Mn3Sn in I4/mmm, tetragonal, +1.2% biaxial strain in the (001) plane by PBEsol => computed electronic band gap 0.00 eV [expt.: unstrained Mn3Sn (P63/mmc): band gap = 0 eV (a metal, no gap)]
CdI2-type SnSe2 by GW (G0W0 from PBE) => computed electronic band gap 0.85 eV [expt.: band gap = 1.05 eV (approximate value)]
GeSiO4 in C2, +1% biaxial strain in the (010) plane by HSE06 => computed electronic band gap 5.69 eV
ordered Sc0.5In0.25Al0.25N in P4/mmm, tetragonal by MS2 => computed electronic band gap 1.23 eV
Hf2Zr2NbN5 in I4/mmm, tetragonal, at 10 GPa by PBEsol => computed electronic band gap 0.00 eV
WSTe in P-6m2, hexagonal by PBE+D3(BJ) (remark: doubtful: the gap is so narrow that the bands may be crossed or inverted) => computed electronic band gap 0.03 eV
ScGeSbTe4 in R3m, +1% biaxial strain in the (0001) plane by LDA => computed electronic band gap 0.00 eV
layered α-LiAlO2, +1% uniaxial strain along [0001] by r²SCAN+D3(BJ) => computed electronic band gap 7.73 eV
CdBrI, sheet, -0.8% biaxial strain in its plane by PBE0@PBE (remark: doubtful: the k-points may have missed a band edge, or a crossing of bands) => computed electronic band gap 4.31 eV
AlBN2 in P-6m2, hexagonal by HSE06@PBE => computed electronic band gap 3.78 eV
Te-I by HSE06@PBE => computed electronic band gap 0.53 eV [expt.: band gap = 0.33 eV]
HfSSe, sheet, +1% biaxial strain in its plane by HSE06@PBE => computed electronic band gap 1.68 eV